- GeLi₂PbS₂Se₂ [Fmm2, #42]: HSE06 volume 22 Å³/atom
- chalcostibite copper antimony disulphide, +2.4% (100) biaxial strain: PET-OMat-S+D3(BJ) (machine-learned potential) volume 21 Å³/atom; vs expt.: unstrained CuSbS2 (Pnma): volume 20.69 Å³/atom (diffraction)
- silicon monophosphide (SiP) [R3m, #160]: rev-vdW-DF2 energy relative to the R-3m structure -1.93 meV/atom
- Br₂ClSb [P1, #1]: r2SCAN+D3(BJ) lowest optical phonon at the zone centre (negative if imaginary) 44.28 cm⁻¹
- AgBSe2 [C2/m]: PBEsol formation energy -0.1 eV/atom
- STe₂Zn₃ [P3m1, #156]: Stillinger-Weber (force field) volume 25 Å³/atom
- Zn2GeSiN4 [I-42m], -3% uniaxial strain along [001]: PET-OMat-S (machine-learned potential) volume 11 Å³/atom
- F₂Lu₂OSe [R3̄m, #166], +1% (112̄0) biaxial strain: HSE06 calculated band gap 3.7 eV
- ordered Sn₀.₅Ge₀.₅S₂ [I4̄, #82]: mBJ calculated smallest direct gap 3.219 eV
- NO₄Rb₂Tl [Imm2, #44]: mBEEF volume 18 Å³/atom
- MnAlGe [Pnma], on the lattice of MnAlSi: r²SCAN mean distance to the nearest neighbour 2.459 Å, mean distance from the Ge site to its 14 nearest neighbours 2.672 Å
- ordered AlSb₀.₆As₀.₄ [Cm, #8], +0.75% (001) biaxial strain: r²SCAN (remark: without LO-TO splitting) highest zone-center phonon frequency 344 cm-1